Calculated properties

Formula, Symmetry, System, Method, Remark, Volume [Å³/atom], lab value
tungsten rhenium sulfide (WReS₄), P-3m1, -, PBE+D3(BJ), -, 17.2, -
titanium tungsten oxide (TiWO₅), I4mm, at 10 GPa, CHGNet 0.3.0 (machine-learned potential), doubtful: it relaxed to a cell whose proportions differ from the given one's by over 8%, 16.1, -
Au₆AsPO₈, P23, -, SevenNet-0 (machine-learned potential), -, 15.2, -
NbCr₂CN₂, P3m1, -, DFT (PBEsol), -, 9.0, -
hafnium vanadium oxide (HfVO₄), I-4m2, started as Imm2, MACE-MPA-0 (machine-learned potential), -, 12.8, -
stannite-type Cu₂HgSiTe₄, -, -, PET-MAD-S 1.6 (machine-learned potential), -, 28.1, -
Zr2CuSe4, Fd-3m, +0.5% biaxial strain in the (110) plane, DFT (PBEsol), -, 22.5, -
NbN (niobium mononitride), P6₃mc, -, SevenNet-l3i5 (machine-learned potential), -, 13.4, NbN (Fm-3m): volume 10.47 Å³/atom (diffraction)
AsCu3, Pm-3m, -, DFT (PBEsol), -, 12.5, AsCu3 (P-3c1): volume 13.48 Å³/atom (diffraction)
SrAg₂Hg intermetallic, Cmcm, +2.4% uniaxial strain along [001], CHGNet 0.3.0 (machine-learned potential), -, 25.3, -
iridium platinum germanide (IrPtGe₂), Pmn2₁, at 12 GPa, PET-OMat-S (machine-learned potential), -, 15.3, -
potassium niobium hydride (KNbH₃), Pm-3m, -, r2SCAN meta-GGA, -, 12.4, -
lanthanum nickel tin hydride (LaNiSnH₂), P6₃/mmc, -1.5% uniaxial strain along [0001], DFT (PBE), -, 14.8, -
NbP (niobium phosphide), I4₁md, -, optB88-vdW, -, 16.2, -
ordered CdS₀.₅Se₀.₅, Cm, Cm order with 44% unlike pairs, r2SCAN meta-GGA, -, 27.2, -
MgSr2TeO6, P4/mmm, P4/mmm order with 67% unlike pairs, r2SCAN meta-GGA, -, 12.7, -
RhCuAl intermetallic, Imma, at 12 GPa, DFT (PBEsol), -, 13.0, -
TiSiC₂, Cm, at 4 GPa, PET-OMAD-S (machine-learned potential), -, 11.4, -
InAlNSb, R3m, -, DFT (PBE), -, 22.3, -
Hf₂GeSiO₈, C2/m, -, vdW-DF-C09, -, 10.7, -
fcc ruthenium metal, -, -, WC, -, 13.5, Ru (P63/mmc): volume 13.55 Å³/atom (diffraction)
HfZrTi2O8, C2/m, -1% biaxial strain in the (100) plane, SevenNet-0+D3(BJ) (machine-learned potential), -, 11.6, -
InAlBi2, P3m1, -, DFT (PBEsol), -, 34.7, -
Rh₃PtNi₂Al₆ intermetallic, P4mm, -1.5% biaxial strain in the (001) plane, DFT (PBEsol), -, 12.9, -
SnO2, R32, -, DFT (PBE), -, 27.0, SnO2 (P42/mnm): volume 11.92 Å³/atom (diffraction)
orthorhombic CsPbBr3, Pnma, +1.2% biaxial strain in the (001) plane, PET-OMAD-S (machine-learned potential), -, 37.1, unstrained CsPbBr3 (Pnma): volume 39.83 Å³/atom (diffraction)
ordered Sn₀.₅₆₂₅Si₀.₄₃₇₅, Cm, +3.6% biaxial strain in the (001) plane, r2SCAN meta-GGA, -, 29.3, -
cobalt copper antimonide (CoCuSb₆), Pmn2₁, +1.5% uniaxial strain along [010], PBE+D3(BJ), -, 22.5, -
RbLaIrO4, I4mm, -, DFT (PBE), -, 14.5, -
hafnium tungsten oxide (HfWO₅), Pmn2₁, -1.5% uniaxial strain along [001], PET-OMAD-S (machine-learned potential), -, 14.0, -
ordered Hf₀.₂₅Ti₀.₇₅O₂, C222, -1% biaxial strain in the (001) plane, DFT (PBEsol), -, 11.9, -
Gd3Fe2Pt5Sb4, C2/m, -, PBE+U, -, 20.3, -